First-principles data

Crystal, Space group, Case, Method, E_form [eV per atom], observed
Ni3Rh2, R-3m, -, r2SCAN, 0.0, -
YCuTeSe, "P21/c, #14", -, r2SCAN+rVV10, -1.3, -
Mn2Co3Ga, "Cmmm, #65", -, r2SCAN, -0.2, -
ScInTe3, "Cmc21, #36", -, vdW-DF-cx, -0.7, -
Sc3P2S, "Immm, #71", -, r2SCAN, -1.9, -
Rb2CaWO2(PO4)2, "C2, #5", -, r2SCAN, -2.6, -
YBiO3, "R3c, #161", -, r2SCAN+rVV10, -2.6, -
Zr32GeTe31, "Cm, #8", -, r2SCAN, -1.0, -
MgTa2N3, "Immm, #71", -, r2SCAN, -1.2, -
rosiaite-type PbSb2O6, -, -, r2SCAN, -1.5, -
ordered Hf0.125Zr0.875O2, "P1, #1", -, r2SCAN, -3.7, -
ScZr2Co, "Pnma, #62", -, r2SCAN, -0.1, -
BaY2PdO5, P4/mbm, -, r2SCAN, -3.0, -
TaCoB, "Pmmn, #59", -, r2SCAN, -0.6, -
Dy5Ru2Te2, "Cmce, #64", -, r2SCAN+rVV10, -0.9, -
Nb4O5, Cmmm, -, r2SCAN, -2.4, -
Cu8Al15SiO32, "C2/m, #12", -, r2SCAN+U, -2.6, -
ScMgCo4B4, "Pmmn, #59", no spin, r2SCAN, -0.4, -
ScSbTe3, R3m, -, HSE06+D3, -0.8, -
VS2, R3m, -, r2SCAN+rVV10, -1.1, -
NiAuIn2, "Fm-3m, #225", -, r2SCAN, 0.0, -
Y5Zn2, "C2/c, #15", -, r2SCAN, -0.2, -
wurtzite-stannite Cu2MgSiS4, -, -, r2SCAN, -0.9, -
cubic PbTiO3, "Pm-3m, #221", -, r2SCAN, -2.5, "PbTiO3 (distorted CaTiO3 type, P4mm): formation enthalpy = -286.5 kcal/mol (298 K)"
CrTiN2, "R-3m, #166", -, r2SCAN+rVV10, -1.4, -
NaCaSi4, "R3m, #160", -, r2SCAN, -0.2, -
In4Se3S2, C2/m, -, r2SCAN+rVV10, -0.6, -
NaTl-type LiGa, -, -, r2SCAN, -0.4, formation enthalpy = -69 kJ/mol (by direct reaction calorimetry)
SrCuTe2, "P21/c, #14", -, r2SCAN, -0.9, -
BaCu2Ge, P63/mmc, -, r2SCAN, -0.3, -
Er2ZnS4, "Fd-3m, #227", -, r2SCAN+rVV10, -2.0, -
BaMg(BO3)F, P-6, -, HSE06, -3.1, -